Calculated properties

At the PBE+D3 level, LaLuB6C6 (R3m) (remark: doubtful: it includes the strain energy of another functional's geometry) shows a formation energy of -0.1 eV/atom. According to r²SCAN, the thallium tantalum sulfide TlTaS3 (Pnma) (+0.75% [100] uniaxial strain) has a calculated smallest direct gap of 0.780 eV. In experiments on unstrained TlTaS3 (chain structure of edge-sharing double octahedra, Pnma), the band gap is 0.78 eV (powder, optical measurement). According to GGA-PBEsol, Zn2GaAl3O8 (Cm) has a calculated smallest direct gap of 2.115 eV. According to LDA (VWN), MnTe (manganese telluride) (P6_3/mmc) has a mean Fermi velocity of 3.012 10⁵ m/s and a largest spin moment on one atom of 3.670 μB. In experiments on it, the ordered moment is 5 μB (NiAs type, for Mn). According to GGA-PBEsol, the scandium indium gallium oxide ScInGa2O6 (R3) (ε_biax = +2.4% in the (0001) plane, all other strains zero) has a mean distance to the nearest neighbour of 1.999 Å, a shortest distance from Sc to its first shell of neighbours of 2.107 Å and a longest distance from Sc to its first shell of neighbours of 2.185 Å. According to GGA-PBE, AgBS2 (I-42d) has a lowest optical phonon at the zone centre (negative if imaginary) of 42.18 cm⁻¹. According to PET-OMAD-S (machine-learned potential), the tungsten molybdenum silicide WMoSi4 (C2/m) has a volume of 13 Å³/atom. According to GGA-PBEsol, Ag5PS4Cl2 (Amm2) (+1% [001] uniaxial strain) has an energy relative to the unstrained cell of 0.160 meV/atom and a uniaxial stress, positive in tension of 0.262 GPa. According to rev-vdW-DF2, TaMoPt2Se8 (P-6m2) (-0.8% uniaxial strain along [1-100]) has a density of states within about 0.4 eV of the Fermi level of 0.543 states/eV per atom, an energy relative to the unstrained cell of 0.451 meV/atom and a uniaxial stress, positive in tension of -0.857 GPa. According to rev-vdW-DF2, a sheet of Pt2SSe3 (remark: doubtful) has an ionization energy of 5.8 eV. At the PW91 level, ThCr2Si2-type BaPd2As2 (I4/mmm) (started as I4/mmm) (remark: doubtful: it includes the strain energy of another functional's geometry) shows an energy relative to the P4/mmm structure of 3.43 meV/atom. According to DFT-LDA, NbWS3Te (P3m1) has a volume of 19 Å³/atom. At the r2SCAN+rVV10+SOC level, the gallium aluminum nitride Ga2AlN3 (Imm2) (+2% [010] uniaxial strain) shows a hole mass (harmonic mean over directions) of 0.594 m_e, an energy relative to the unstrained cell of 4.070 meV/atom and a uniaxial stress, positive in tension of 5.872 GPa. According to PET-OMat-S (machine-learned potential), YNi2B2C (yttrium nickel borocarbide) (I4/mmm) (under an applied pressure of 3 GPa) has a volume of 11 Å³/atom. According to GGA-PBEsol, the barium cadmium fluoride BaCdF4 (R-3m) has a bulk modulus of 79 GPa. According to PET-OMat-S (machine-learned potential), the potassium thallium oxide KTlO2 (Fd-3m) has a lowest optical phonon at the zone centre (negative if imaginary) of -170.7 cm⁻¹. At the GGA-PBEsol level, a sheet of PbO (+1.5% biaxial strain in its plane) shows a hole mass (harmonic mean over directions) of 1.509 m_e, an energy relative to the unstrained cell of 1.830 meV/atom and a mean in-plane stress, positive in tension of 0.763 N/m. At the GGA-PBEsol level, ZnSnO3 (zinc metastannate) (R32) (R32 starting configuration) (remark: without LO-TO splitting) shows a highest zone-center phonon frequency of 642 cm-1. According to RPBE, Hf5CN4 (R-3m) has a density of states within about 0.2 eV of the Fermi level of 0.292 states/eV per atom. At the PET-OMat-S (machine-learned potential) level, the tantalum niobium phosphide TaNb2P3 (Amm2) shows a volume of 16 Å³/atom. At the r²SCAN level, the scandium aluminum arsenide ScAlAs2 (I4_1/amd) (remark: doubtful: it includes the strain energy of another functional's geometry) shows an energy relative to the P4/mmm structure of 7.77 meV/atom. At the MACE-MPA-0 (machine-learned potential) level, Sb2GaAs3 (I-4m2) shows a volume of 30 Å³/atom. According to GGA-PBEsol, SnCdGe2P4 (Cm) has a density of states within about 0.2 eV of the Fermi level of 0.374 states/eV per atom. At the optB88-vdW level, the yttrium scandium indium nitride YSc2InN4 (R-3m) (-3.6% [0001] uniaxial strain) shows a mean electron effective mass of 0.41 m_e.